double perovskite Sr2GdRuO6, temperature: 300, mass of: Sr, mass: 200.0
functional: Boltzmann equation in r2SCAN, with Sr's mass set to 200
mean relative phonon linewidth at 300 K (BTE, r2SCAN, one element's mass changed): 2.90 %
off-diagonal share of the phonon thermal conductivity at 300 K from r2SCAN Boltzmann transport with one atomic species assigned a different mass: 11.00 %
Γ_4ph/Γ_total of heat-carrying phonons at 300 K (r2SCAN, BTE, mass of one element changed): 12.0 %
κ-weighted median phonon MFP at 300 K with mass substitution on one element (Boltzmann transport, r2SCAN meta-GGA): 54.4 nm

zinc-blende GaP (space group F-43m)
functional: B3LYP
remark: without LO-TO splitting
maximum zone-center phonon frequency (no LO-TO splitting): 348 cm^-1
expt.: highest zone-centre phonon = 367.3 cm⁻¹ (zinc blende, 300 K, Raman scattering)

Pb2P2Se6 (space group P21/c)
functional: AMSET without the carriers' screening of phonons (r2SCAN's bands fitted to HSE06's, with spin-orbit coupling)
fraction of hole scattering due to polar phonons in the pure crystal at 900 K: 97 %
AMSET p-type PF_best/PF_worst at 900 K and the optimal doping for the best axis: 1.5
maximum p-type power factor along the best axis at 900 K from AMSET: 3.3 μW/(cm K²)
electrical conductivity σ computed with AMSET for 10¹⁹ cm⁻³ hole doping at 900 K: 1 S/cm
μ_p from AMSET at 900 K and 10¹⁹ holes/cm³: 1 cm²/Vs

Y6In3O2 (space group I4/mmm)
functional: DFT-r2SCAN
electrical resistivity due to phonon scattering at 300 K in the direction of highest conductivity (r²SCAN plus any spin-orbit coupling correction): 52.57 μΩ cm

MgCdTe2 (space group P-4m2)
functional: DFT-r2SCAN
BTE-calculated LTC along the a axis at 300 K using r2SCAN: 6.25 W/(m·K)
κ_L along b at 300 K (r2SCAN, phonon BTE): 6.25 W/(m·K)
lattice thermal conductivity κ_L in the c direction at 300 K from the phonon BTE with the r2SCAN functional: 5.36 W/(m·K)
κ-weighted median phonon MFP (r2SCAN, BTE, 300 K): 108.7 nm
isotropic average of the lattice thermal conductivity tensor at 300 K without isotopic disorder (phonon Boltzmann equation, r2SCAN meta-GGA): 6.10 W/(m·K)
Γ_4ph/Γ_total of heat-carrying phonons (r2SCAN, 300 K): 21.7 %

Lu3In5O12 (100) surface (space group Ia-3d)
functional: DFT-r2SCAN
remark: may be polar
surface energy σ: 1.55 J/m^2

Sc2SeS (space group P4/mmm)
functional: DFT-r2SCAN
r.m.s. velocity on the Fermi surface: 6.99 10⁵ m/s
plasma frequency for light polarized along a: 6.08 eV
b-axis plasma energy ħω_p: 6.08 eV
plasma frequency for light polarized along c: 6.23 eV

Ti4Al2CO (space group P-3m1)
functional: DFT-r2SCAN
modulus of rigidity: 111 GPa
Young's modulus (Y): 269 GPa

LuBiTe3 (space group R3m)
functional: rev-vdW-DF2
remark: without spin-orbit coupling
computed electronic band gap: 0.96 eV

Tb2Te3 (space group Fddd)
functional: DFT-r2SCAN
volume per atom: 35.6 Å³ per atom

Zr4CuGe (space group P4/mcc)
functional: DFT-r2SCAN
modulus of rigidity: 29 GPa
Young's modulus (Y): 80 GPa

ScRh6P4 (space group P-6)
functional: DFT-r2SCAN
net magnetic moment μ: 0.00 μB per atom

ScF3 (space group Pm-3m)
functional: DFT-HSE06
computed E_g (direct): 9.32 eV

Ca2HfO4 (space group Pbam)
functional: a photodiode's simulation (drift-diffusion, with HSE06's gap and AMSET on r2SCAN's bands)
remark: for evenly absorbed light, since the calculation absorbs none
photodiode 3 dB bandwidth: 1.50 GHz
saturation current density J_sat: 888.3 A/cm²

Tb2SeS (space group R3m)
functional: DFT-r2SCAN
remark: 4f moments left out
net magnetic moment μ: 0.00 μB per atom

TiSn3O8 (space group Cmmm)
functional: DFT-r2SCAN
max. principal κ_L (300 K, BTE, r2SCAN): 28.08 W/(m·K)

Ta3MoS8 (space group Cm)
functional: Meep, on r2SCAN+rVV10
wire-grid polarizer extinction ratio at 365 nm: 19.5 dB
wire-grid polarizer transmittance at 365 nm: 71 %

Cu2Mn(AsO4)2 (space group P-1)
functional: r2SCAN+U
volume per atom: 12.1 Å³ per atom

monoclinic BaBiO3 (space group C2/m)
functional: r2SCAN+rVV10
crystal density: 7.99 g cm⁻³
E_compound − E_competing phases: -23 meV/atom
cohesive energy per atom: 4.74 eV per atom
expt.: BaBiO3 (orthorhombic): density = 7.88 g/cm³

Ba3ZnTa2O9 (space group P-3m1)
functional: DFT-r2SCAN
BTE-calculated LTC along the a axis at 300 K using r2SCAN: 5.04 W/(m·K)
κ_L along b at 300 K (r2SCAN, phonon BTE): 5.04 W/(m·K)
lattice thermal conductivity κ_L in the c direction at 300 K from the phonon BTE with the r2SCAN functional: 4.17 W/(m·K)
κ-weighted median phonon MFP (r2SCAN, BTE, 300 K): 10.2 nm
isotropic average of the lattice thermal conductivity tensor at 300 K without isotopic disorder (phonon Boltzmann equation, r2SCAN meta-GGA): 4.77 W/(m·K)
Γ_4ph/Γ_total of heat-carrying phonons at 300 K (r2SCAN, BTE): 8.2 %
expt.: thermal conductivity = 3.9 W/(m K) (complex perovskite, ceramic)

Bi2ZnB2O7 (space group Pba2)
functional: DFT-HSE06
net magnetic moment μ: 0.00 μB per atom

Tb3GaO6 (space group Cmc21)
functional: DFT-r2SCAN
volume per atom: 13.4 Å³ per atom
expt.: volume = 13.64 Å³/atom (diffraction)

YSbO4 (001) surface (space group P21/c)
functional: DFT-r2SCAN
surface energy σ: 1.44 J/m^2

Sc3PtCu2 (space group P-3m1)
functional: DFT-PBEsol
net magnetic moment μ: 0.00 μB per atom

luzonite-type InGa3P4
functional: DFT-HSE06
computed electronic band gap: 2.04 eV

Mg2CdZn2Se5 (space group Imm2)
functional: AMSET without the carriers' screening of phonons (r2SCAN's bands fitted to HSE06's, with spin-orbit coupling)
Fröhlich scattering fraction for electrons in the impurity-free crystal at 900 K: 96 %
ratio of the maximum n-type power factor along the best axis to the worst-axis power factor at the same carrier concentration (AMSET, 900 K): 1.1
n-type PF_max at 900 K (AMSET, best axis): 4.6 μW/(cm K²)
σ (AMSET, n_e = 10¹⁹ cm⁻³, T = 900 K): 75 S/cm
μ_e (n = 10¹⁹ cm⁻³, 900 K, AMSET): 47 cm²/Vs

RbIn (space group R-3m)
functional: r2SCAN+rVV10
net magnetic moment μ: 0.00 μB per atom

AuSb2 (space group Pa-3)
functional: derived from Eliashberg theory (on r2SCAN's linear response, with PBEsol's spin-orbit correction)
thermodynamic critical field H_c at 0 K: 1 mT

Ho3Ag4Sn4 (space group Immm)
functional: DFT-r2SCAN
volume per atom: 22.9 Å³ per atom

TbPtIn (space group P-62m), (10-11) surface
functional: DFT-r2SCAN
surface energy σ: 1.27 J/m^2

NdFe2Ge2 (001) surface (space group I4/mmm)
functional: DFT-r2SCAN
work function φ: 2.27 eV

Mn2Pd5Zn (space group Pbam)
functional: DFT-r2SCAN
crystal density: 10.03 g cm⁻³
E_compound − E_competing phases: -11 meV/atom
cohesive energy per atom: 4.05 eV per atom
total DOS at the Fermi energy: 0.24 per eV per atom